Calculated properties

T2-Al$_2$C$_2$Mg
functional: r²SCAN
volume: 11 Å³ per atom
experiment: volume 11.49 Å³/atom (298 K, diffraction)

β-InSe
functional: PBE+D3(BJ)
volume: 30 Å³ per atom

LaNi4Pt [Cmmm]
functional: SevenNet-l3i5 (machine-learned potential)
volume: 15 Å³ per atom

As$_2$Ga$_6$P$_3$Sb [#6]
functional: r²SCAN
volume: 22 Å³ per atom

BiS$_3$Sb [#8]
functional: PBE+D3(BJ)
volume: 24 Å³ per atom

Cu$_5$Ni$_2$ [#12]
functional: MACE-MPA-0 (machine-learned potential)
volume: 12 Å³ per atom

O$_4$TiV [#7]
functional: MACE-MPA-0 (machine-learned potential)
volume: 11 Å³ per atom

Cd$_3$Hg$_2$S$_3$Se$_2$ [#160]
functional: r²SCAN
volume: 27 Å³ per atom